Compound  Space group  Theory  Remark  Result  observed
RbSiF5  Pna21  PBE0  -  theoretical E_gap 10.21 eV  -
La5Bi3Br  P63/mcm  GGA-PBE  -  volume per atom 32.0 A^3/atom  volume = 31.03 Å³/atom (diffraction)
Cm3NiPd2  Cmcm  r²SCAN  -  E_form -0.64 eV atom⁻¹  -
WIrB4  Pmma  r²SCAN  -  volume per atom 9.3 A^3/atom  -
TiBrCl  C2/m  r²SCAN  -  ρ 3.79 g/cm³; E_hull (compound itself excluded from the hull) -2 meV/atom; cohesive energy 4.02 eV atom⁻¹  -
MgAgPb  F-43m  r²SCAN  -  E_form -0.07 eV atom⁻¹  -
MnCoRhSi  F-43m  GGA-PBE  -  largest site-resolved magnetic moment 3.27 μ_B; volume magnetization μ0M 1.18 T; absolute spin polarisation at the Fermi level 100 %; ferromagnetic stabilization energy relative to the lowest competing magnetic order 150 meV per magnetic atom  -
ytterbium orthophosphate  Cmcm  r²SCAN  the magnetic order is undecided  largest site-resolved magnetic moment 0.93 μ_B; volume magnetization μ0M 0.15 T  -
dolomite-type BaSn(BO3)2  -  r²SCAN+rVV10  -  volume per atom 12.8 A^3/atom  -
RbCr2RuO8  C2/m  r²SCAN  -  E_form -1.78 eV atom⁻¹  -
AuTaS3  Cmcm  r²SCAN  -  rigidity modulus 49 GPa; elastic modulus 127 GPa  -
Fe2OCl2  Fddd  r²SCAN+U  -  ρ 3.88 g/cm³  -
neodymium(III) oxide  Pmma  r²SCAN  -  ρ 7.19 g/cm³  Nd2O3 (hexagonal, P-3m1): density = 7.24 g/cm³ (298 K)
BaAl2As2  P63/mmc  r²SCAN+rVV10  -  rigidity modulus 39 GPa; elastic modulus 95.9 GPa  -
trivanadium pentoxide  P-1  r²SCAN+U  -  E_form -2.52 eV atom⁻¹  V3O5 (P2/c): formation enthalpy = -1942.7 kJ/mol (298 K)
Cs2AuICl6  C2/m  r²SCAN+rVV10  -  E_form -1.28 eV atom⁻¹  -
CsCuF3  P4/mbm  r²SCAN+rVV10  -  volume per atom 15.8 A^3/atom  -
double perovskite strontium chromium rhenium oxide  I4/m  r²SCAN  -  ρ 7.11 g/cm³; E_hull (compound itself excluded from the hull) -28 meV/atom; cohesive energy 5.77 eV atom⁻¹; density of states at the Fermi energy 0.26 per eV per atom  -
NaLi3GeO4  Ama2  GGA-PBE  -  ρ 3.08 g/cm³; E_hull (compound itself excluded from the hull) 25 meV/atom; cohesive energy 4.35 eV atom⁻¹  -
La2Ir9Pb2B4  P6/mmm  r²SCAN  -  volume per atom 17.0 A^3/atom  -
Na4CaP2  R-3m  r²SCAN  -  total magnetic moment per atom 0.00 μB/atom  -
NpB2C  R-3m  GGA-PBE  -  largest site-resolved magnetic moment 2.93 μ_B; volume magnetization μ0M 0.00 T; absolute spin polarisation at the Fermi level 0.0 %; ferromagnetic stabilization energy relative to the lowest competing magnetic order -2 meV per magnetic atom  ordered moment = 1.05 μB (for Np, 4 K, 237Np Mössbauer spectroscopy)
ScInTe2  R-3m  r²SCAN+rVV10  -  incompressibility 37 GPa  -
Ca7Sb3ON  Cmmm  r²SCAN+rVV10  -  E_form -1.65 eV atom⁻¹  -